Computed values

When CH4N2Se (space group Pmc21) (on the lattice of CH4N2S) is calculated with PBE0 (remark: doubtful: a control may not isolate what it is meant to, or may not be quite as described), the computed minimum vertical band gap is 4.776 eV.

We ran HSE06+D3 on SnPt2O6 (space group C2/m) and found that its computed minimum vertical band gap is 3.566 eV.

When ScTaS4 (space group P2/m) (+2.4% biaxial strain in the (100) plane, other dimensions held) is calculated with HSE06+D3, the computed minimum vertical band gap is 1.086 eV, the ΔE vs. the undeformed cell is 11.79 meV/atom and the average in-plane stress (tensile positive) is 3.616 GPa.

When monoclinic AlGa2Sb3 (space group Cm) is calculated with r2SCAN, the computed minimum vertical band gap is 0.584 eV.

We ran B1WC on tetragonal MgAg2GeS4 (space group I-42m) (on the lattice of K2MgGeS4) and found that its computed minimum vertical band gap is 1.852 eV.

We ran HSEsol on monoclinic C2N4O4Te3 (space group C2/c) (+1% uniaxial strain along [100]) and found that its computed minimum vertical band gap is 1.292 eV.

We ran PBEsol on trigonal Bi2SrO6 (space group P-31m) (at 5 GPa) and found that its computed minimum vertical band gap is 1.647 eV.

We ran GW (G₀W₀@PBE) on trigonal ordered Sc0.5Ga0.5N (space group P3m1) and found that its computed minimum vertical band gap is 3.203 eV.

We ran r2SCAN on tetragonal ordered Ga2SiTe0.5Se0.5 (space group I-4) (at 2 GPa) and found that its computed minimum vertical band gap is 1.128 eV.

When rhombohedral Ag6AsPO8 (space group R3) is calculated with PBEsol, the computed minimum vertical band gap is 0.592 eV.

When F (space group R-3m) (at 6 GPa) is calculated with HSE06+D3 (remark: doubtful: two programs disagree under rVV10), the computed minimum vertical band gap is 5.413 eV and the hole conductivity effective mass (directional harmonic mean) is 3.036 m_e.

When LaHBrI (space group P3m1) is calculated with HSE06+D3(BJ), the computed minimum vertical band gap is 4.346 eV.

We ran PBEsol+D3(BJ) on triclinic C24H12B2N4S4 (space group P-1) (at 2 GPa) and found that its computed minimum vertical band gap is 0.532 eV.

We ran DD-r2SCANH on C11H17NO3 (space group P1) and found that its computed minimum vertical band gap is 7.753 eV.

We ran HSE06 on monoclinic MgPbSeTe (space group P2/m) and found that its computed minimum vertical band gap is 0.872 eV.

When tetragonal Li2Sr2STeF2 (space group P4mm) is calculated with B3LYP, the computed minimum vertical band gap is 3.862 eV and the optical transition energy (median) is 7.691 eV.

We ran r2SCAN on AlB5N6 (space group P3m1) (at 6 GPa) and found that its computed minimum vertical band gap is 5.157 eV.

When trigonal BiCdKBr6 (space group P312) is calculated with PBEsol, the computed minimum vertical band gap is 3.421 eV.

We ran HISS+SOC on monoclinic Zn2CsI5 (space group C2) and found that its computed minimum vertical band gap is 4.239 eV and its hole conductivity effective mass (directional harmonic mean) is 0.896 m_e.

We ran HSE06 on monoclinic Pb3Sn3STe5 (space group Cm) and found that its computed minimum vertical band gap is 0.610 eV.

We ran M06-HF on orthorhombic Bi2Se3 (space group Pnma) (+1.5% biaxial strain in the (001) plane) (remark: doubtful: the step to a band edge, which was taken from another method's bands, may not hold here) and found that its computed minimum vertical band gap is 5.923 eV. Experimentally, unstrained Bi2Se3 (R-3m) has a band gap of 0.3 eV (298 K).

When monoclinic YbLaH2O4 (space group Pm) (-0.8% biaxial strain in the (100) plane) is calculated with HSE06 (remark: 4f levels left out), the computed minimum vertical band gap is 5.558 eV, the optical transition energy (median) is 11.86 eV, the ΔE vs. the undeformed cell is 1.042 meV/atom and the average in-plane stress (tensile positive) is -1.526 GPa.

When trigonal PtZr2S6 (space group P-3m1) is calculated with HSE06+D3(BJ), the computed minimum vertical band gap is 1.828 eV and the hole conductivity effective mass (directional harmonic mean) is 0.693 m_e.

When chalcopyrite GaAgSe2 (+3.38% shear strain between [001] and [110]) is calculated with r2SCAN50, the computed minimum vertical band gap is 3.861 eV and the optical transition energy (median) is 8.454 eV. Experiment gives unstrained GaAgSe2 (I-42d) a band gap of 1.83 eV.

When BaZn2O3 (space group Immm) is calculated with HSE06, the computed minimum vertical band gap is 3.677 eV, the Hill-averaged shear modulus GH is 56.16 GPa, the Hill Young's modulus EH is 146.5 GPa, the Poisson's ratio (Voigt–Reuss–Hill average) is 0.304, the longitudinal sound velocity vl (polycrystalline) is 5.507 km s⁻¹ and the transverse acoustic velocity vT in polycrystalline form is 2.923 km s⁻¹.

We ran PBEsol on hexagonal Ga2Se3 (space group P61) (on the lattice of Ga2S3) and found that its computed minimum vertical band gap is 0.888 eV. As measured, unstrained Ga2Se3 (α, sphalerite, F-43m) has a smallest direct gap of 2.1 eV.

When LiPbBr3 (space group Pm-3m) is calculated with GW (G₀W₀@r2SCAN), the computed minimum vertical band gap is 2.829 eV.

When monoclinic C2I4O2Pt2 (space group C2/c) is calculated with evGW@r2SCAN, the computed minimum vertical band gap is 3.958 eV.

We ran HSE06 on trigonal ordered Sc0.125Al0.75Ga0.125N (space group P3m1) (+3.6% uniaxial strain along [0001], other dimensions held) and found that its computed minimum vertical band gap is 4.222 eV and its optical transition energy (median) is 9.438 eV.

When Ba2GaO3Br (space group P4/nmm) is calculated with DD-RSH-CAM, the computed minimum vertical band gap is 4.568 eV.

When monoclinic SnZnAg2STe3 (space group Cm) (+1% biaxial strain in the (001) plane) is calculated with r2SCAN (remark: doubtful: the gap is so narrow that the bands may be crossed or inverted), the computed minimum vertical band gap is 0.107 eV.

When monoclinic ordered GaTe0.5Se0.25S0.25 (space group Pm) is calculated with vdW-DF-cx, the computed minimum vertical band gap is 0.494 eV.